DFT results

formula, symmetry, system, theory, remark, result, experiment
cubic K3Bi, -, at 0.5 GPa, HSE06@PBE, -, computed smallest direct gap 0.857 eV, -
TiNi2Pt, Fm-3m, -, SevenNet-0 (machine-learned potential), doubtful: the cell is unstable against strain in DFT, elastic constant C11 143.3 GPa; elastic constant C12 183.9 GPa; elastic constant C44 -18.79 GPa, -
hcp Y, -, -0.75% biaxial strain in the (11-20) plane, MACE-MPA-0 (machine-learned potential), -, volume 32 Å³/atom, unstrained Y (P63/mmc): volume 33.79 Å³/atom (diffraction)
θ-TaN, -, at 12 GPa, DFT-r2SCAN, -, density of states within about 0.2 eV of the Fermi level 0.026 states/eV per atom, -
rock-salt CsCl, Fm-3m, -, DFT (LDA), -, volume 38 Å³/atom, volume 43.24 Å³/atom (diffraction)
WCSi, I4mm, -, revPBE, -, density of states within about 0.2 eV of the Fermi level 0.485 states/eV per atom; mean Fermi velocity 4.963 10⁵ m/s, -
B32 LiAl, -, -, PBE+D4, -, volume 16 Å³/atom, -
defect chalcopyrite ZnGa2Te4, -, -, PET-OMAD-S (machine-learned potential), -, shear modulus (Hill average) 20.63 GPa; Young's modulus (Hill average) 51.18 GPa; elastic constant C11 49.64 GPa; elastic constant C12 21.94 GPa; elastic constant C13 25.13 GPa; elastic constant C33 52.72 GPa, -
β-Sn, -, -, PET-MAD-S 1.6 (machine-learned potential), without LO-TO splitting, highest zone-center phonon 116 cm-1, "highest zone-centre phonon 132.5 cm⁻¹ (β-Sn, Γ5 mode, neutron scattering)"
Cu3AgO2, R-3m, -, DFT-PBEsol, -, bulk modulus 89 GPa, -
Al2SbP, P-4m2, -, DFT-PBEsol, -, density 3.494 g/cm³; mean distance to the nearest neighbour 2.473 Å; mean distance from Sb to its 4 nearest neighbours 2.617 Å; mean distance from P to its 4 nearest neighbours 2.425 Å, -
MgZn2S3, P3m1, -, DFT (LDA), -, volume 20 Å³/atom, -
zinc-blende InP, F-43m, -0.75% uniaxial strain along [001], DFT-HSE06, -, computed smallest direct gap 1.263 eV, unstrained InP (F-43m): band gap 1.35 eV (300 K)
zinc-blende SiGe, F-43m, +0.5% biaxial strain in the (001) plane, DFT-PBEsol, -, bulk modulus 79 GPa, -
BeZnS2, P-4m2, +0.5% uniaxial strain along [100], DFT-PBEsol, -, "hole mass (harmonic mean over directions) 0.432 m_e; shear modulus (Hill average) 46.53 GPa; Young's modulus (Hill average) 118.5 GPa; energy relative to the unstrained cell 0.090 meV/atom; uniaxial stress, positive in tension 0.599 GPa", -
alpha-rhombohedral B, -, -0.8% biaxial strain in the (10-10) plane, DFT-PBEsol, -, "hole mass (harmonic mean over directions) 0.277 m_e; energy relative to the unstrained cell 1.702 meV/atom; mean in-plane stress, positive in tension -4.654 GPa", "unstrained B (β-rhombohedral, R-3m): hole mass 1.8 m_e"